{"formula": "BaBiO4B", "sg": "C2/m, #12", "xc": "DFT-HSE06", "computed band gap Eg [eV]": 3.82}
{"formula": "Ba2PdMoO6", "sg": "Fm-3m", "xc": "r²SCAN+U", "computed band gap Eg [eV]": 1.52}
{"formula": "NbPb2LiO5", "sg": "P4mm, #99", "xc": "DFT-HSE06", "computed band gap Eg [eV]": 2.90}
{"formula": "CuKS", "sg": "Pnma, #62", "xc": "DFT-HSE06", "computed band gap Eg [eV]": 2.94}
{"formula": "CaFrBr3", "sg": "Pm-3m, #221", "xc": "HSEsol", "computed band gap Eg [eV]": 5.36}
{"formula": "ZnMg2P2", "sg": "P3m1, #156", "xc": "evGW0", "computed band gap Eg [eV]": 1.73}
{"formula": "Cu2Tl2SiSe4", "sg": "C2, #5", "xc": "r²SCAN+rVV10", "computed band gap Eg [eV]": 0.74}
{"formula": "Ga2SO4F4", "sg": "I222, #23", "xc": "r²SCAN0", "computed band gap Eg [eV]": 7.31}
{"formula": "CaBaTe4", "sg": "P4/nbm, #125", "xc": "DFT-PBE", "computed band gap Eg [eV]": 0.18}
{"formula": "hematite (ferric oxide)", "xc": "PBE0", "computed band gap Eg [eV]": 4.18, "expt.": "band gap 2.2 eV (hematite, direct)"}
{"formula": "CuLiO", "sg": "I4/mmm, #139", "xc": "DFT-HSE06", "computed band gap Eg [eV]": 2.26}
{"formula": "ZrScAs4", "sg": "Pmn2_1, #31", "xc": "DFT-r2SCAN", "computed band gap Eg [eV]": 0.00}
{"formula": "CdSnO3", "sg": "Pnma", "xc": "DFT-r2SCAN", "computed band gap Eg [eV]": 1.62, "expt.": "optical gap 3.0 eV (at an unstated temperature)"}
{"formula": "VKCl3", "sg": "P6_3/mmc, #194", "xc": "r²SCAN+U+rVV10", "computed band gap Eg [eV]": 3.31}
{"formula": "ilmenite-type VCuO3", "sg": "R-3, #148", "xc": "DD-r²SCANH with spin-orbit coupling", "computed band gap Eg [eV]": 0.98}
{"formula": "Au5K2Cs3", "sg": "R-3m, #166", "xc": "DFT-HSE06", "computed band gap Eg [eV]": 0.64}
{"formula": "AuKTe2", "sg": "P2/c, #13", "xc": "HSEsol", "computed band gap Eg [eV]": 0.57}
{"formula": "defect chalcopyrite HgGa2Se4", "sg": "I-4", "xc": "DFT-HSE06", "computed band gap Eg [eV]": 1.90, "expt.": "band gap 1.95 eV"}
{"formula": "Al2Ga2CaSr", "sg": "P-6m2, #187", "xc": "DFT-r2SCAN", "computed band gap Eg [eV]": 0.00}
{"formula": "LiMgMn2Te4", "sg": "I-4", "xc": "r²SCANh", "computed band gap Eg [eV]": 0.00}
{"formula": "InLa2S4Cl", "sg": "Pbam, #55", "xc": "r²SCAN+rVV10", "computed band gap Eg [eV]": 1.61}
{"formula": "AgNaSiS3", "sg": "Cc, #9", "xc": "HSEsol", "computed band gap Eg [eV]": 3.29}
{"formula": "FeTiLiH6", "sg": "F-43m, #216", "xc": "DFT-HSE06", "computed band gap Eg [eV]": 1.35}
{"formula": "ilmenite-type MgNaCl3", "xc": "DFT-HSE06", "computed band gap Eg [eV]": 6.78}